DFT results

At the r2SCAN level, La5Si4 [No. 92] shows a bulk modulus B of 59 GPa. At the r2SCAN level, Bi2O3 [No. 63] (NSP calculation) shows a heat of formation of -1.25 eV per atom. Experiment gives Bi2O3 (P21/c) a formation enthalpy of -570.7 kJ/mol (298 K, Kubaschewski thermochemical tables).